Benchmark for Ni2V2O7 (P21/c)

Volume: calculated: r²SCAN+U 11.36 Å³/atom; r²SCAN+rVV10 11.03 Å³/atom; DFT-r2SCAN 11.17 Å³/atom | measured: 11.33 Å³/atom (diffraction)